DFT results

- Fe4Co (No. 12): PET-OMat-S (machine-learned potential) average volume per atom 10.7 A^3/atom
- B2 TaW: LDA average volume per atom 16.1 A^3/atom
- Ta3NbC4 (Pm-3m): PBEsol average volume per atom 11.0 A^3/atom
- Bi2Se3 (No. 12): SevenNet-l3i5+D3(BJ) (machine-learned potential) average volume per atom 28.3 A^3/atom [observed: Bi2Se3 (R-3m): volume 28.38 Å³/atom (diffraction)]
- ordered Al0.75Ga0.25H3 (No. 166): PET-OMat-S (machine-learned potential) average volume per atom 11.9 A^3/atom
- ordered ZrSi1.5Ge2.5 (No. 119): MACE-MPA-0 (machine-learned potential) (remark: doubtful: it relaxed to a cell whose proportions differ from the given one's by over 8%) average volume per atom 23.9 A^3/atom
- L10 PdAu (No. 123): PW91 average volume per atom 16.6 A^3/atom
- SnSi2Ge3 (No. 119): MACE-MPA-0 (machine-learned potential) average volume per atom 23.9 A^3/atom
- AuCuSn8 (C222): PBE average volume per atom 25.5 A^3/atom
- PtAu3Ag (P1): PBEsol average volume per atom 16.4 A^3/atom
- BaSrCu4B4O12 (No. 97): PBE (remark: not the ground state) average volume per atom 13.6 A^3/atom
- LaY4N5 (No. 166): PET-OMAD-S (machine-learned potential) average volume per atom 15.0 A^3/atom
- CaInAlO4 (No. 160): MACE-MPA-0 (machine-learned potential) average volume per atom 13.0 A^3/atom
- LiAgTa2O6 (R32): SevenNet-l3i5 (machine-learned potential) average volume per atom 11.8 A^3/atom
- cubic BaTiO3: MACE-MPA-0 (machine-learned potential) average volume per atom 13.1 A^3/atom [observed: volume 12.87 Å³/atom (diffraction)]
- HfZrH4 (C2/m): PBEsol average volume per atom 8.7 A^3/atom
- Zn4TiSiO8 (No. 216): r2SCAN+rVV10 average volume per atom 10.1 A^3/atom
- ZrTa2Si6 (No. 21): PBE average volume per atom 15.3 A^3/atom
- InGaNAs (No. 156): PBE average volume per atom 19.7 A^3/atom
- FeTi2S4 (No. 12): PET-OMat-S (machine-learned potential) average volume per atom 15.4 A^3/atom
- ordered Sn0.5Ge0.5O2 (No. 31): rigid-ion Morse (force field) average volume per atom 10.6 A^3/atom
- zinc-blende Si0.5Ge0.5: SevenNet-l3i5 (machine-learned potential) average volume per atom 21.9 A^3/atom
- face-centered cubic Ni: PBEsol average volume per atom 10.4 A^3/atom [observed: volume 10.94 Å³/atom (diffraction)]
- Ti2GeSi3 (C2): PBE average volume per atom 14.7 A^3/atom